Simulation summary

1. FeOBr in Pmmn, #59: r2SCAN+U+rVV10 bulk modulus K 44 GPa
2. thallium barium telluride Tl$_2$BaTe$_2$ in R-3m, #166: DFT-r2SCAN bulk modulus K 21 GPa
3. La$_2$Ru intermetallic in Pnma, #62: DFT-r2SCAN bulk modulus K 47 GPa
4. Th3P4-type La$_3$Te$_4$: DFT-r2SCAN bulk modulus K 54 GPa; vs expt.: bulk modulus = 50 GPa (experimental value quoted in Table 1)
5. cubic BaSnO3 in Pm-3m, no spin: DFT-r2SCAN bulk modulus K 159 GPa; vs expt.: BaSnO3 (Pm-3m): bulk modulus = 145.8 GPa (polycrystal, 95% dense, ultrasonic pulse-echo)
6. magnesium zinc sulfide Mg$_2$ZnS$_3$ in Cc, #9: DFT-r2SCAN bulk modulus K 65 GPa
7. sphalerite-type CdSe: r2SCAN+rVV10 bulk modulus K 54 GPa; vs expt.: CdSe (P63mc): bulk modulus = 55 GPa
8. Mg4Te3Se in P-4m2: r2SCAN+rVV10 bulk modulus K 41 GPa
9. rutile CrO$_2$ in P4$_2$/mnm, #136: DFT-r2SCAN bulk modulus K 255 GPa; vs expt.: bulk modulus = 235 GPa (powder, high-pressure X-ray diffraction)
10. zinc zirconium nitride ZnZrN$_2$ in I4$_1$/amd, #141: DFT-r2SCAN bulk modulus K 179 GPa
11. yttrium telluride YTe$_2$ in P4/nmm, #129: r2SCAN+rVV10 bulk modulus K 65 GPa
12. YNiSb in F-43m: DFT-r2SCAN bulk modulus K 98 GPa
13. Y$_5$Ni$_2$Bi intermetallic in I4/mcm, #140: DFT-r2SCAN bulk modulus K 63 GPa
14. Eu$_2$Mo$_2$O$_7$ pyrochlore: DFT-r2SCAN bulk modulus K 171 GPa
15. iron oxide Fe$_{38}$O$_{39}$ in P-1, #2: r2SCAN+U bulk modulus K 171 GPa
16. Pr$_3$Co$_3$Ga intermetallic in Cmcm, #63: DFT-PBEsol bulk modulus K 81 GPa
17. BaSiO$_3$ in P-1, #2: DFT-r2SCAN bulk modulus K 66 GPa
18. Fe$_2$Ni$_9$Cu intermetallic in P4/mmm, #123: DFT-r2SCAN bulk modulus K 209 GPa
19. FeS$_2$Cl$_5$ in P1, #1: DFT-r2SCAN bulk modulus K 4 GPa
20. Sb3AsTe3 in P21/m: r2SCAN+rVV10 bulk modulus K 27 GPa
21. GeAs$_2$Te$_4$ in R-3m, #166: r2SCAN+rVV10 bulk modulus K 37 GPa
22. Co2(AsO4)Cl in P21/m: DFT-PBEsol bulk modulus K 87 GPa
23. iron zirconium fluoride FeZrF$_6$ in P-1, #2: r2SCAN+U bulk modulus K 8 GPa
24. tantalum chromium nitride Ta$_3$Cr$_3$N in Fd-3m, #227: DFT-r2SCAN bulk modulus K 257 GPa